Simulation summary

NbC (niobium carbide), (0001) slab, about 9 Å thick, with aluminum in place of the outermost niobium
functional: WC
WF: 5.0 eV

InBAs2 [P3m1], (11-20) surface, 3.8 Å film
functional: PBE
computed min. direct gap: 0.953 eV

tantalum niobium nitride (TaNbN2) [Amm2], (100)-oriented surface, 10.3 Å slab
functional: SCAN
remark: doubtful: it includes the strain energy of another functional's geometry
surface energy per unit area: 3.3 J m⁻²

tetradymite-type Sb2SeTe2 [R-3m], sheet, 2 layers
functional: HSE06
VBM depth below vacuum: 4.9 eV

Al4PAsSb2(11-20) surface [R3m], 4.2 Å slab
functional: PBE
mean nearest-neighbour (NN) spacing: 2.467 angstrom
film thickness (nucleus to nucleus): 3.008 angstrom
min. internuclear distance: 2.307 angstrom

barium titanium niobium oxide (Ba2TiNbO6) [P4/mmm], chlorine dopant on an oxygen site (Cl(O)) (next to 1 Nb and 1 Ti), 8.33% Cl doping
functional: PBE
lattice constant a: 4.100 angstrom
unit-cell parameter c: 8.601 angstrom
average distance from the dopant site to its 2 nearest neighbors: 2.468 angstrom
change in average atomic volume: 6.074 %

Li2VAlO4 [Pmmn], (100) surface, 6.1 Å film
functional: r2SCAN+D3(BJ)-ATM
remark: doubtful: it includes the strain energy of another functional's geometry
surface energy per unit area: 0.9 J m⁻²

α-SnS [Pnma], (010) surface, 4.0 Å film
functional: HSE06
computed band gap: 1.9 eV
lab value: bulk SnS (orthorhombic layered, Pnma): band gap 1.15 eV (80 K, optical absorption)

manganese iridium germanide (Mn2IrGe) [F-43m], (110)-oriented surface, 4.1 Å slab
functional: PBEsol
density of states N(E) averaged over approximately E_F ± 0.2 eV: 0.706 states/eV per atom
spin polarization ratio near the Fermi energy: -48.21 %
largest atomic spin magnetic moment: 3.718 μB

Li2Ga [Cmcm], (010) surface, 4.7 Å film
functional: PBEsol
mean nearest-neighbour (NN) spacing: 2.647 angstrom
film thickness (nucleus to nucleus): 3.725 angstrom
min. internuclear distance: 2.561 angstrom

NaLiTaNbO6 [R3]
functional: PBE
cell volume per atom: 12 Å3/atom

Hf2Zr2S5Se3 [Cm], nanosheet, 1-layer
functional: r²SCAN
remark: doubtful: it includes the strain energy of another functional's geometry
E_form: -1.7 eV/atom

rock salt strontium oxide(001) surface, 7.8 Å slab
functional: PBE
surface energy per unit area: 0.5 J m⁻²

Mg-Sc-Al compound Mg16ScAl12 [I-43m], tin dopant on a magnesium site (Sn(Mg)) (16-fold site), 1 out of 16
functional: r²SCAN
lattice constant a: 10.45 angstrom
average distance from the dopant site to its 16 nearest neighbors: 3.276 angstrom
change in average atomic volume: 0.946 %

GeSi5N8 [Pm], neutral N vacancy (site 5 of 8), 28-atom cell, from the pure elements
functional: PET-OMat-S+D3(BJ) (machine-learned potential)
ΔE_f: 4.2 eV

In2NP(110) surface [Pmc21], 6.6 Å slab
functional: r2SCAN+D4
remark: doubtful: it includes the strain energy of another functional's geometry
surface energy per unit area: 0.8 J m⁻²

cadmium magnesium zinc sulfide (CdMgZn2S4) [P3m1], neutral zinc vacancy (V(Zn)) (site 1 of 2), 32-atom supercell, referenced to the pure elements
functional: MACE-MPA-0 (machine-learned potential)
ΔE_f: 3.5 eV

GaAlNP [P3m1], neutral phosphorus vacancy (V(P)) (next to 1 Al and 3 Ga), 32-atom supercell, -1% in-plane biaxial strain, (0001)-oriented in the ordered crystal's frame, pure-element reservoirs
functional: LDA
remark: doubtful
ΔE_f: 1.2 eV

gallium aluminum arsenide (Ga2AlAs3) [P3m1]
functional: WC
remark: doubtful: it includes the strain energy of another functional's geometry
E_form: -0.4 eV/atom

SnNbVS6 [Cm], sheet, 1 layer
functional: r²SCAN
remark: doubtful: it includes the strain energy of another functional's geometry
E_form: -0.9 eV/atom

strontium hafnium ruthenium oxide (Sr2HfRuO6) [I4/m], (100)-oriented surface, 8.5 Å slab
functional: PBE
remark: doubtful: differences from other cells or methods may come from unequal k-meshes, smearings or other settings
largest atomic spin magnetic moment: 1.039 μB

L12 AgAu3 [Pm-3m]
functional: r2SCAN+rVV10
cell volume per atom: 17 Å3/atom

MoSiC2 [P-4m2], antimony dopant on a molybdenum site (Sb(Mo)), 1 out of 8
functional: r²SCAN
remark: doubtful: it includes the strain energy of another functional's geometry
ΔE_sub: 0.8 eV

Pd2TeSe3(100) surface [P21], 12.1 Å slab
functional: r²SCAN
remark: doubtful: it includes the strain energy of another functional's geometry
surface energy per unit area: 0.5 J m⁻²

titanium cobalt platinum silicide (Ti2CoPtSi2) [P21/m], (010)-oriented surface, 5.6 Å slab
functional: PBEsol
surface energy per unit area: 2.7 J m⁻²

γ-TiCu [P4/nmm]
functional: BLYP
remark: doubtful: it includes the strain energy of another functional's geometry
E_form: -0.1 eV/atom
lab value: formation enthalpy -22.2 kJ/mol (powder, calorimetry)

titanium niobium oxide (TiNbO4) [Cmmm]
functional: PBEsol
lattice constant a: 6.621 angstrom
lattice parameter b: 6.757 angstrom
unit-cell parameter c: 2.955 angstrom
mass per unit volume: 5.145 g/cm^3
mean nearest-neighbour (NN) spacing: 1.982 angstrom
mean interatomic distance between niobium and its 6 nearest neighbouring atoms: 2.021 angstrom

MgZn2Te3 [Pmm2], neutral Zn interstitial, 24-atom cell
functional: r2SCAN+D3(BJ)-ATM
computed HOMO-LUMO gap: 0.695 eV

Hg2ZnSSe2(010) surface [Cm], 6.3 Å slab
functional: PBEsol
computed min. direct gap: 1.084 eV

Sc2S3 (scandium(III) sulfide) [C2/m], (010)-oriented surface, 5.5 Å slab
functional: PBEsol
electron affinity χ: 3.9 eV

ZrO2 (zirconia) [P42/nmc], (100)-oriented surface, 5.4 Å slab
functional: HSE06
electron affinity χ: 1.6 eV
lab value: ZrO2 (phase not stated): electron affinity 2.5 eV

indium gallium aluminum nitride (InGa3Al2N6) [Cm]
functional: SevenNet-0 (machine-learned potential)
cell volume per atom: 12 Å3/atom